Simulation summary

DFT-PBEsol predicts that Ta₂VC₃ [Immm] has a formation energy from the elements of -0.6 eV atom⁻¹.
WC predicts that CdZnGe₂O₆ [R3] has a volume of 11 Å3/atom.
rVV10 gives nickel(II) iodide (NiI₂) [C2/m] (-1.6% [100] uniaxial strain) a volume of 29 Å3/atom.
GLLB-SC predicts that calcium carbonate (CaCO₃) [Pnma] (at the lattice parameters of PbCO₃) has a hole conductivity effective mass (directional harmonic mean) of 3.064 mₑ.
DFT (r2SCAN) gives Ti₃HfCN₃ [R3m] ((0001) plane strained biaxially by +1.5%) a volume of 10 Å3/atom.
DFT-PBE gives WVO₄ [Pmma] an a of 5.808 Å, a b-axis lattice constant of 3.942 Å, a lattice parameter c of 9.157 Å, a crystal density of 4.732 g/cc, an average nearest-neighbor distance of 1.871 Å and a smallest first-neighbour distance of tungsten of 1.883 Å.
DFT-PBEsol predicts that Rb₂CuSbCl₆ [P3̄m1] (external pressure of 3 GPa) has a calculated electronic band gap of 1.7 eV.
DFT-PBE predicts that NbTi₃O₈ [C2/m] ((001) in-plane biaxial strain of +2.4%, no out-of-plane cell relaxation) has a maximum site-projected spin moment of 0.225 Bohr magnetons, a strain-induced change in total energy of 17.20 meV per atom and a half-trace of the in-plane stress tensor (compression negative) of 10.53 GPa.
PBE+U gives V4Sb2O9 [Pbam] a volume of 14 Å3/atom.
PET-MAD-S 1.6 (machine-learned potential) predicts that GeSi₅ [Imm2] (strained +3.6% in shear between [100] and [001]) has a strain-induced change in total energy of 5.927 meV per atom and a tangential stress of 2.475 GPa.
SevenNet-0 (machine-learned potential) gives ZrMo2Cr [P2/m] (remark: doubtful: it relaxed to a cell whose proportions differ from the given one's by over 8%; without LO-TO splitting) a highest phonon wavenumber at q = 0 (without LO–TO splitting) of 241 cm^-1.
PET-OMat-S (machine-learned potential) predicts that Zn₃S₂Se [I4̄m2] has a Hill-averaged shear modulus G_H of 31.29 GPa, a polycrystalline Young's modulus (Hill) of 80.71 GPa, an elastic constant C11 of 114.8 GPa, an elastic constant C12 of 26.61 GPa, an elastic constant C13 of 50.69 GPa and an elastic constant C33 of 89.84 GPa.
DFT-PBEsol gives Mg2ZnO3 [P-3m1] (+1% biaxial strain in the (0001) plane) (remark: without LO-TO splitting) a highest phonon wavenumber at q = 0 (without LO–TO splitting) of 607 cm^-1.
In the lab, CaSnO3 (R-3) at ambient pressure shows a band gap of 4.4 eV (powder, optical absorption). HSE06@PBE predicts that ilmenite-type calcium tin oxide (external pressure of 6 GPa) has a calculated electronic band gap of 5.0 eV.
DFT-PBEsol gives Pt₆GeSi₂ [P31m] (external pressure of 8 GPa) an a of 6.557 Å, a lattice parameter c of 3.438 Å, a crystal density of 16.85 g/cc, an average nearest-neighbor distance of 2.423 Å, a smallest first-neighbour distance of platinum of 2.350 Å and a distance from Pt to its farthest first-shell neighbor of 2.844 Å.
DFT-PBE gives SnSi5C6 [P3m1] (-4.5% biaxial strain in the (0001) plane) an a of 3.034 Å, a lattice parameter c of 15.84 Å, a crystal density of 4.354 g/cc, an average nearest-neighbor distance of 1.876 Å, a smallest first-neighbour distance of carbon of 1.833 Å and a distance from C to its farthest first-shell neighbor of 2.028 Å.